{"compound": "orthorhombic RbCa2Cl5", "space_group": "Immm, orthorhombic", "system": "strained +1.2% in shear between [010] and [100]", "method": "DFT (LDA)", "computed bandgap energy [eV]": 4.50}
{"compound": "beta-RbSiH3", "method": "DFT-PBEsol", "θD from elastic constants [K]": 237.6}
{"compound": "rhombohedral Ba2AuN", "space_group": "R3m, rhombohedral", "method": "SCAN", "computed bandgap energy [eV]": 1.05}
{"compound": "rhombohedral ordered Mg0.4Hg0.6Se0.6Te0.4", "space_group": "R3m, rhombohedral", "system": "-3% equibiaxial strain in (0001)", "method": "DFT-PBEsol", "wavenumber of the lowest-lying optical phonon at the Brillouin zone centre (negative if imaginary) [cm⁻¹]": 15.14}
{"compound": "AlSiP", "space_group": "R3m", "system": "+0.75% biaxial strain in the (11-20) plane", "method": "DFT (LDA)", "strain energy [meV atom⁻¹]": 1.326, "mean biaxial stress (tension positive) [GPa]": 1.381}
{"compound": "monoclinic ordered Cs0.5K0.5CdAs0.25P0.75", "space_group": "Cm, monoclinic", "system": "P = 1 GPa", "method": "hybrid DFT (HSE06)", "volume per atom [Å³/atom]": 30.1}
{"compound": "cubic ordered ScRhTe0.25S0.75", "space_group": "P-43m, cubic", "method": "hybrid DFT (HSE06)", "remark": "doubtful: it includes the strain energy of another functional's geometry", "formation energy referenced to the F-43m phases of ScRhTe and ScRhS [meV atom⁻¹]": 40.74}
{"compound": "rhombohedral TiSi3C4", "space_group": "R3m, rhombohedral", "method": "PET-OMat-S (machine-learned potential)", "polycrystalline shear modulus in the Voigt-Reuss-Hill approximation [GPa]": 95.69, "VRH Young's modulus [GPa]": 245.5, "elastic stiffness coefficient c11 [GPa]": 389.7, "elastic stiffness coefficient c12 [GPa]": 99.85, "elastic stiffness coefficient c13 [GPa]": 71.62, "elastic stiffness coefficient c33 [GPa]": 431.7}
{"compound": "Rh2CuSi2", "space_group": "P4/mbm", "method": "DFT-PBEsol", "bulk modulus B [GPa]": 218}
{"compound": "Rh3Si", "space_group": "P4/mmm", "method": "hybrid DFT (HSE06)", "remark": "doubtful", "wavenumber of the lowest-lying optical phonon at the Brillouin zone centre (negative if imaginary) [cm⁻¹]": 115.0}
{"compound": "rhombohedral La2MnFeO6", "space_group": "R-3, rhombohedral", "method": "DFT (r2SCAN)", "wavenumber of the lowest-lying optical phonon at the Brillouin zone centre (negative if imaginary) [cm⁻¹]": 70.33}
{"compound": "trigonal Ga2AlN2As", "space_group": "P3m1, trigonal", "method": "DFT-PBEsol", "θD from elastic constants [K]": 423.6}
{"compound": "monoclinic ordered Sn0.5Si2.5N4", "space_group": "Pm, monoclinic", "method": "DFT-PBEsol", "volume per atom [Å³/atom]": 11.3}
{"compound": "Ba4O3", "space_group": "P-43m", "system": "+3.6% biaxial strain in the (111) plane", "method": "DFT-PBEsol", "strain energy [meV atom⁻¹]": 12.09, "mean biaxial stress (tension positive) [GPa]": 1.693}
{"compound": "cubic NaSrZnBi", "space_group": "F-43m, cubic", "method": "vdW-DF2", "bulk modulus B [GPa]": 23}
{"compound": "WC-type TaC", "space_group": "P-6m2, hexagonal", "system": "strained +2.25% in shear between [11-20] and [1-100]", "method": "DFT-PBEsol", "N(E) within ~0.2 eV of EF [states/eV per atom]": 0.812, "avg. Fermi velocity vF [10⁵ m/s]": 3.743, "strain energy [meV atom⁻¹]": 3.150, "shear stress σs [GPa]": 3.936}
{"compound": "tetragonal Hf3Se2", "space_group": "I4/mmm, tetragonal", "system": "+1.5% strain along the [110] axis, no transverse cell relaxation", "method": "optB88-vdW", "computed bandgap energy [eV]": 0.00}
{"compound": "tetragonal MgNb2Rh3", "space_group": "P4/mmm, tetragonal", "method": "DFT (r2SCAN)", "calculated density [g/cm³]": 9.315, "avg. NN distance rNN [Å]": 2.725, "a-axis length [Å]": 2.934, "length of lattice vector c [Å]": 10.74, "⟨d⟩ from the Nb site to its 8 NNs [Å]": 2.757}
{"compound": "rhombohedral ordered AlAs0.5Sb0.5", "space_group": "R-3m, rhombohedral", "method": "PET-OMAD-S (machine-learned potential)", "formation enthalpy [eV atom⁻¹]": -0.10}
{"compound": "trigonal ordered Hf0.5Ti0.5SiC2", "space_group": "P3m1, trigonal", "method": "DFT (r2SCAN)", "computed lowest direct bandgap [eV]": 1.326}
{"compound": "Mg3Sc6HfTi2", "space_group": "Cmmm", "method": "DFT (r2SCAN)", "calculated density [g/cm³]": 3.788, "avg. NN distance rNN [Å]": 3.095, "a-axis length [Å]": 4.537, "unit-cell parameter b [Å]": 13.65, "length of lattice vector c [Å]": 8.730, "mean nearest-neighbour (NN) distance of hafnium for a coordination number of 12 [Å]": 3.123}
{"compound": "trigonal AlGeO3", "space_group": "P-31m, trigonal", "method": "MS-PBEl", "conduction-band effective mass [mₑ]": 0.40}
{"compound": "monoclinic MgY2F8", "space_group": "C2/m, monoclinic", "system": "uniaxially strained by -1.5% along [010]", "method": "DFT (r2SCAN)", "wavenumber of the lowest-lying optical phonon at the Brillouin zone centre (negative if imaginary) [cm⁻¹]": 112.3, "orientationally averaged electronic relative permittivity εr,∞": 2.260, "isotropically averaged refractive index n(λ → ∞)": 1.504}
{"compound": "cubic MnFe3", "space_group": "Pm-3m, cubic", "method": "PET-OMat-S (machine-learned potential)", "bulk modulus B [GPa]": 51}
{"compound": "tetragonal TiCoPtGa", "space_group": "I-4m2, tetragonal", "method": "hybrid DFT (HSE06)", "N(E) within ~0.2 eV of EF [states/eV per atom]": 0.087, "polycrystalline shear modulus in the Voigt-Reuss-Hill approximation [GPa]": 98.69, "VRH Young's modulus [GPa]": 256.0, "elastic stiffness coefficient c11 [GPa]": 290.2, "elastic stiffness coefficient c12 [GPa]": 168.8, "elastic stiffness coefficient c13 [GPa]": 156.6}
{"compound": "orthorhombic WV2Si6", "space_group": "C222, orthorhombic", "method": "SCAN", "N(E) within ~0.2 eV of EF [states/eV per atom]": 0.431}
{"compound": "monoclinic ordered K0.5Li0.5TlO", "space_group": "Cm, monoclinic", "method": "r2SCAN+D3(BJ)-ATM", "wavenumber of the lowest-lying optical phonon at the Brillouin zone centre (negative if imaginary) [cm⁻¹]": 53.41, "orientationally averaged electronic relative permittivity εr,∞": 4.643, "isotropically averaged refractive index n(λ → ∞)": 2.155}
{"compound": "tetragonal CdIn2SiN4", "space_group": "I-42m, tetragonal", "system": "P = 15 GPa", "method": "DFT (r2SCAN)", "volume per atom [Å³/atom]": 12.6}
{"compound": "tetragonal NaLaVO4", "space_group": "P4/nmm, tetragonal", "system": "uniaxially strained by -2.25% along [001]", "method": "hybrid DFT (HSE06)", "remark": "not the ground state", "largest local spin magnetic moment μ_spin [μB]": 0.768, "strain energy [meV atom⁻¹]": 1.800, "stress along the uniaxial loading direction (positive for tension) [GPa]": -2.042}
{"compound": "cubic Sr2FeTaO6", "space_group": "Fm-3m, cubic", "method": "SCAN", "remark": "not the ground state", "volume per atom [Å³/atom]": 12.5, "observed": "Sr2FeTaO6 (P21/c): volume 12.57 Å³/atom (diffraction)"}
{"compound": "tetragonal Sc3RhGa2", "space_group": "P4/mmm, tetragonal", "method": "hybrid DFT (HSE06)", "remark": "doubtful: it includes the strain energy of another functional's geometry", "formation enthalpy [eV atom⁻¹]": -0.85}
{"compound": "monoclinic Mo3SSe4Te", "space_group": "Cm, monoclinic", "system": "-1.2% equibiaxial strain in (100)", "method": "r2SCAN+D3(BJ)", "remark": "without LO-TO splitting", "highest phonon wavenumber at q = 0 (without LO–TO splitting) [cm⁻¹]": 403}